Calculated properties

In the lab, InAgSe2 (I-42d) shows a volume of 27.27 Å³/atom (diffraction). At the PET-OMat-S+D3(BJ) (machine-learned potential) level, chalcopyrite InAgSe2 (space group I-42d) shows a V/N of 27.8 Å³ per atom. According to PET-OMAD-S (machine-learned potential), TiPN3 (space group Amm2) has a V/N of 12.7 Å³ per atom. Measurements on unstrained HgSe (F-43m) find a volume of 28.15 Å³/atom (diffraction). At the r2SCAN+D3(BJ) level, cinnabar-type HgSe (space group P3121) (+1.5% biaxial strain in the (10-10) plane) shows a V/N of 26.9 Å³ per atom. According to PET-MAD-S 1.6 (machine-learned potential), ordered InSe0.125S0.125Te0.75 (space group Cmm2) (at 2 GPa) has a V/N of 29.1 Å³ per atom. According to PBEsol, TiNi4GeO8 (space group F-43m) (+0.75% biaxial strain in the (111) plane) has a V/N of 10.0 Å³ per atom. When NbIr (P4/mmm) is measured, the volume is 15.67 Å³/atom (diffraction). At the PET-OMat-S (machine-learned potential) level, NbIr intermetallic (space group Pmma) shows a V/N of 16.3 Å³ per atom. According to PET-MAD-S 1.6 (machine-learned potential), Co2AlBi intermetallic (space group P21) (+0.5% uniaxial strain along [010]) has a V/N of 14.7 Å³ per atom. Measurements on PbFCl (P4/nmm) find a volume of 20.40 Å³/atom (diffraction). At the PET-OMAD-S (machine-learned potential) level, PbFCl (space group F-43m) shows a V/N of 22.9 Å³ per atom.